DFT results

Measurements on MgCr2O4 (I41/amd) find a volume of 10.31 Å³/atom (diffraction).
Task: estimate the rigid-ion Morse (force field) result for MgCr2O4 (I41/amd) (remark: doubtful).
Answer: volume 11 Å³/atom